We ran PET-OMAD-S (machine-learned potential) on trigonal HfWCN in No. 156 (+1% uniaxial strain parallel to [0001]) and found that its volume is 11.1 Å³/atom.
We ran DFT-PBEsol on Cu2InAlS4 in I-4 and found that its volume is 19.3 Å³/atom.
When tetragonal Ag2PdH4 in No. 139 is calculated with DFT (r2SCAN), the volume is 10.7 Å³/atom.
We ran DFT-PBE on monoclinic Ag2CO3 in No. 12 and found that its volume is 14.0 Å³/atom. In the lab, Ag2CO3 (P21/m) shows a volume of 12.57 Å³/atom (diffraction).
When orthorhombic Cs2Pb2H3Br3 in No. 25 is calculated with SevenNet-l3i5 (machine-learned potential) (remark: doubtful: it relaxed to a cell whose proportions differ from the given one's by over 8%), the volume is 37.8 Å³/atom.
We ran DFT-PBE on rhombohedral LaYSc2O6 in No. 155 (under an applied pressure of 8 GPa) and found that its volume is 12.5 Å³/atom.
We ran PET-OMat-S (machine-learned potential) on monoclinic Ta2Nb2AsP3 in No. 5 (+2% uniaxial strain parallel to [100]) and found that its volume is 16.6 Å³/atom.
When rhombohedral ordered PdSe0.75S1.25 in No. 146 is calculated with DFT (r2SCAN), the volume is 18.4 Å³/atom.
We ran rSCAN on rock-salt SrTe in Fm-3m (+2.4% uniaxial strain along [001]) and found that its volume is 38.4 Å³/atom.
We ran DFT (LDA) on orthorhombic NiCdO4 in No. 38 and found that its volume is 10.1 Å³/atom.
We ran DFT-PBEsol on Mn3AgZn2 in Cmmm and found that its volume is 13.8 Å³/atom.
When SrHfNi2Sb2 in R3m is calculated with DFT-PBE, the volume is 22.5 Å³/atom.
We ran DFT (r2SCAN) on rhombohedral InGa2AlSb4 in No. 160 (+3% uniaxial strain parallel to [0001]) and found that its volume is 31.1 Å³/atom.
When tetragonal Sr3ZrTi2O9 in No. 123 ((110) biaxial strain, ε = -1%) is calculated with DFT (r2SCAN), the volume is 12.6 Å³/atom.
When orthorhombic ScFeTa2O8 in No. 44 is calculated with SevenNet-0 (machine-learned potential), the volume is 11.8 Å³/atom.
When tetragonal Hf5Nb3C8 in No. 123 (P4/mmm chemical order, 17% hetero-pairs) is calculated with SevenNet-l3i5 (machine-learned potential), the volume is 12.1 Å³/atom.
When WZ InAs is calculated with r2SCAN+rVV10, the volume is 28.1 Å³/atom. Experimentally, InAs (F-43m) has a volume of 27.79 Å³/atom (diffraction).
We ran SevenNet-l3i5 (machine-learned potential) on orthorhombic Sn2N2S in No. 71 and found that its volume is 17.5 Å³/atom.
When orthorhombic ordered Mg0.4Hg0.6Se in No. 44 is calculated with RPBE, the volume is 29.9 Å³/atom.
When rhombohedral Li2TiWF12 in No. 166 ((0001) biaxial strain, ε = +1.5%) is calculated with PBE+D3(BJ), the volume is 16.2 Å³/atom.
We ran DFT-PBEsol on monoclinic Sc4O3S3 in No. 10 (under an applied pressure of 4 GPa) and found that its volume is 14.7 Å³/atom.
When ScInN2 in Cm (-2.25% uniaxial strain along [010]) is calculated with BLYP, the volume is 12.7 Å³/atom.
When tetragonal Al4P2AsSb in No. 111 is calculated with rSCAN, the volume is 23.1 Å³/atom.
We ran DFT (r2SCAN) on body-centered tetragonal In and found that its volume is 26.3 Å³/atom. When In (I4/mmm) is measured, the volume is 26.14 Å³/atom (diffraction).
We ran MACE-MPA-0 (machine-learned potential) on monoclinic ordered Hf0.5Ti0.5O2 in No. 7 and found that its volume is 11.1 Å³/atom.
We ran LAK on cubic Pb2TiBiO6 in No. 225 (under an applied pressure of 4 GPa) and found that its volume is 14.1 Å³/atom.
When tetragonal CuO in No. 131 ((001) biaxial strain, ε = +0.5%) is calculated with revPBE, the volume is 11.7 Å³/atom. In the lab, unstrained CuO (C2/c) shows a volume of 9.85 Å³/atom (diffraction).
We ran PW91 on ThCr2Si2-type BaRh2As2 (+2% uniaxial strain parallel to [100]) and found that its volume is 22.0 Å³/atom.
When CdHgSeTe in R3m (-0.5% uniaxial strain along [0001]) is calculated with PET-OMAD-S (machine-learned potential), the volume is 31.4 Å³/atom.
We ran MS2 on α-Ta2C ((0001) biaxial strain, ε = -2%) and found that its volume is 13.3 Å³/atom. As measured, unstrained Ta2C (P-3m1) has a volume of 13.77 Å³/atom (293 K, diffraction).
When monoclinic Na4FeO3 in No. 9 (+2% uniaxial strain parallel to [001]) is calculated with DFT-PBEsol, the volume is 15.0 Å³/atom. As measured, unstrained Na4FeO3 (Cc) has a volume of 14.99 Å³/atom (diffraction).
We ran PBE+D3(BJ) on hexagonal ordered In0.5Ga0.5S in No. 187 (-1.5% uniaxial strain parallel to [0001]) and found that its volume is 23.6 Å³/atom.